Computed values

With PET-OMat-S+D3(BJ) (machine-learned potential), we obtain for trigonal Se (-3.6% biaxial strain in the (10-10) plane) an E_strained − E_unstrained of 9.331 meV per atom and a half-trace of the in-plane stress tensor (compression negative) of -1.604 GPa. Calculations on SiO2 [I41/amd] with DFT-PBE yield an average volume per atom of 9 Å3/atom. In the lab, SiO2 (P3221) shows a volume of 12.55 Å³/atom (diffraction). With PET-OMat-S (machine-learned potential), we obtain for GeC5 [P3m1] (+2.4% biaxial strain in the (0001) plane) an average volume per atom of 8 Å3/atom. With DFT-PBEsol, we obtain for HfSiC2 [P63mc] (+1.6% biaxial strain in the (0001) plane) a calculated energy band gap of 1.2 eV.